Calculated properties

compound, space group, system, functional, result, observed
Ti5TaCo4, P4/mmm, -, DFT (r2SCAN), a-axis length 2.987 angstrom; unit-cell parameter c 15.91 angstrom; density ρ 7.673 g cm⁻³; average nearest-neighbour interatomic distance 2.618 angstrom; minimum nearest-neighbour distance 2.585 angstrom, -
BeAg2I4, "I-42m, #121", "Br_I, 25% Br", hybrid DFT (HSE06), a-axis length 6.558 angstrom; unit-cell parameter c 11.42 angstrom; average distance from the impurity site to its closest neighbour 2.159 angstrom; volumetric strain based on volume per atom -3.568 %, -
WC-type NbN, P-6m2, "Li substituting for Nb, 1 in 18", DFT (r2SCAN), a-axis length 2.955 angstrom; unit-cell parameter c 2.849 angstrom; average distance from the dopant site to its 6 nearest neighbors 2.289 angstrom; volumetric strain based on volume per atom -0.799 %, -
chalcopyrite ZnGeP2, -, "Pd_Ge, 1 in 8", DFT (r2SCAN), a-axis length 5.461 angstrom; unit-cell parameter c 10.62 angstrom; average distance from the dopant site to its 4 nearest neighbors 2.314 angstrom; volumetric strain based on volume per atom -0.380 %, -
BaPdInSn2, I4mm, -, DFT (r2SCAN), a-axis length 4.901 angstrom; unit-cell parameter c 11.35 angstrom; density ρ 7.261 g cm⁻³; average nearest-neighbour interatomic distance 2.875 angstrom; minimum nearest-neighbour distance 2.682 angstrom, -
Cd2Zn5S7, Cm, "Sb substituting for Cd (site 1 of 2), 1 in 4", DFT (r2SCAN), a-axis length 13.07 angstrom; b-axis lattice constant 3.869 angstrom; unit-cell parameter c 11.89 angstrom; average distance from the dopant site to its 4 nearest neighbors 2.767 angstrom; volumetric strain based on volume per atom 1.501 %, -
Cu3AsS4, "P-43m, #215", "Co_Cu, 1 in 12", DFT (PBEsol), a-axis length 5.227 angstrom; average distance from the dopant site to its 4 nearest neighbors 2.140 angstrom; volumetric strain based on volume per atom 0.024 %, -
Mg2CdZnTe4, "R3m, #160", -, hybrid DFT (HSE06), a-axis length 4.526 angstrom; unit-cell parameter c 44.56 angstrom; density ρ 4.643 g cm⁻³; average nearest-neighbour interatomic distance 2.754 angstrom; minimum nearest-neighbour distance 2.669 angstrom, -
GeS2, "I-42d, #122", "Rh_Ge, 1 in 10", DFT (r2SCAN), a-axis length 5.682 angstrom; unit-cell parameter c 8.946 angstrom; average distance from the dopant site to its 4 nearest neighbors 2.231 angstrom; volumetric strain based on volume per atom -0.015 %, -
Eu2Ti2O5, "P4/mmm, #123", -, DFT (PBEsol), a-axis length 3.901 angstrom; unit-cell parameter c 7.322 angstrom; density ρ 7.149 g cm⁻³; average nearest-neighbour interatomic distance 2.104 angstrom; mean Eu–neighbor distance (8 nearest neighbors) 2.668 angstrom, -
Sc2V2O7, C2/m, "S substituting for O (2-fold site), 3.57% S", DFT (r2SCAN), a-axis length 6.431 angstrom; b-axis lattice constant 8.887 angstrom; unit-cell parameter c 5.093 angstrom; average distance from the dopant site to its 2 nearest neighbors 2.335 angstrom; volumetric strain based on volume per atom 2.037 %, -
TaSnSe2, "P63/mmc, #194", -, DFT (r2SCAN), a-axis length 3.436 angstrom; unit-cell parameter c 18.47 angstrom; density ρ 8.048 g cm⁻³; average nearest-neighbour interatomic distance 2.680 angstrom; minimum nearest-neighbour distance 2.587 angstrom, "a = 3.42, c = 18.38 Å (powder X-ray diffraction)"